tetragonal O₃PbTi | PBEsol | mean clamped-ion dielectric constant 6.213 | long-wavelength index of refraction (isotropic average) 2.493 | double refraction (n_e − n_o) -0.060; vs measured: electronic permittivity 6.25, refractive index 2.75 (tetragonal, at 589 nm)
AlAsInP (#25), (001) biaxial strain, ε = -1.5% | PBEsol (remark: doubtful) | mean clamped-ion dielectric constant 10.54 | long-wavelength index of refraction (isotropic average) 3.247
BiBr₆Cs₂Li (#225), uniaxial [111] strain of -1% | PBEsol | mean clamped-ion dielectric constant 4.014 | long-wavelength index of refraction (isotropic average) 2.003 | double refraction (n_e − n_o) 0.002
rock-salt CaSe | PBE | mean clamped-ion dielectric constant 5.645 | long-wavelength index of refraction (isotropic average) 2.376 | double refraction (n_e − n_o) 0.000; vs measured: electronic permittivity 5.1 (rock-salt), refractive index 2.274 (B1, at 589 nm)
AlInO₃ (#194), uniaxial [0001] strain of +1% | r2SCAN | mean clamped-ion dielectric constant 3.645 | long-wavelength index of refraction (isotropic average) 1.909 | double refraction (n_e − n_o) -0.061
beta-Si3N4 (P63/m), +3.6% biaxial strain in the (0001) plane | PBE+D3(BJ) | mean clamped-ion dielectric constant 4.370; vs measured: unstrained Si3N4 (P63/m): electronic permittivity 4
CdS (#156) | PBE (remark: doubtful) | mean clamped-ion dielectric constant 6.188 | long-wavelength index of refraction (isotropic average) 2.488; vs measured: CdS (P63mc): electronic permittivity 5.24; CdS (wurtzite, P63mc): refractive index 2.529
AlAs₂Ga₂P (#44) | PBEsol (remark: doubtful) | mean clamped-ion dielectric constant 11.37 | long-wavelength index of refraction (isotropic average) 3.372